First-principles data

monoclinic TiMo2C2 in C2/c by DFT (r2SCAN) -> formation energy -0.41 eV/atom
orthorhombic PdSc4O8(100) surface in Cmmm by r2SCAN+U+rVV10 (remark: perhaps lowered by a distortion) -> surface energy 0.49 J/m2
trigonal KLiMgTe2 in P3m1 by hybrid DFT (HSE06) -> calculated least direct gap 2.63 eV, calculated band gap with spin-orbit coupling 2.36 eV
monoclinic V12O29 in C2/m by r2SCAN+U -> shear modulus 43 GPa, Young's modulus 111 GPa
Nd4N2S3 in C2/m by hybrid DFT (HSE06) (remark: 4f levels left out) -> calculated least direct gap 2.11 eV, calculated band gap with spin-orbit coupling 2.06 eV
hexagonal V2SiC in P6_3/mmc by DFT (r2SCAN) -> shear modulus 132 GPa, Young's modulus 330 GPa
monoclinic Ca3Al2As4 in C2/c by DFT-PBEsol -> formation energy -0.96 eV/atom
rhombohedral Zr5Sn2C3 in R-3m by DFT (r2SCAN) -> formation energy -0.92 eV/atom
monoclinic Ca11Al14O32 in C2, Pd substitutional on Al by r2SCAN, against HSE06's band edges -> defect's donor level, below the conduction-band bottom 3.57 eV, defect's acceptor level, above the valence-band top 2.66 eV, defect's deepest level, from the nearer band edge 2.23 eV
orthorhombic NaCuZrSe3 in Pnma by r2SCAN+rVV10 -> volume 21.9 Å³/atom
trigonal Ba2CaO3 in P-3m1, He interstitial defect by DFT (r2SCAN) -> binding energy of one added He atom -1.05 eV, volume that one added He atom takes up 4.9 Å³, change of the cell's net moment with one He atom added 0.00 μB
tetragonal TbMgSb in I4/mmm by r2SCAN+rVV10 -> volume 24.7 Å³/atom
rhombohedral HfZr4N5 in R-3m by DFT (r2SCAN) -> shear modulus 163 GPa, Young's modulus 403 GPa
tetragonal Ag2MgGeS4 in I-4 by r2SCAN+rVV10 -> bulk modulus 64 GPa
triclinic Li5NiNb6O18 in P1 by DFT (r2SCAN) -> formation energy -2.67 eV/atom
chalcopyrite zinc germanium arsenide by hybrid DFT (HSE06) -> formation energy -0.23 eV/atom; vs measured: formation enthalpy = -73.2 kJ/mol
orthorhombic Ac2Au3Zn in Fmmm, neutral Zn-site vacancy, Zn-rich by DFT (r2SCAN) -> formation energy 0.77 eV
wurtzite-stannite Ag2HgSnS4 by HSE06+D3 -> calculated band gap 1.12 eV; vs measured: band gap = 1.32 eV (wurtzite-stannite)
Hf5O2 in C2/c, (100) surface by DFT (r2SCAN) -> work function 3.43 eV
tetragonal Ti4MnRu3(111) surface in P4/mmm by DFT (r2SCAN) -> surface energy 2.72 J/m2
GdHCl2 in P63/mmc by hybrid DFT (HSE06) -> calculated least direct gap 5.34 eV
cubic Nb3As in Pm-3n by DFT (r2SCAN) -> shear modulus 92 GPa, Young's modulus 238 GPa
triclinic CuC2N3H2 in P-1 by r2SCAN+rVV10 -> volume 10.0 Å³/atom; vs measured: volume = 10.84 Å³/atom (293 K, diffraction)
hexagonal ErMn6Sn6 in P6/mmm by DFT (r2SCAN) -> bulk modulus 65 GPa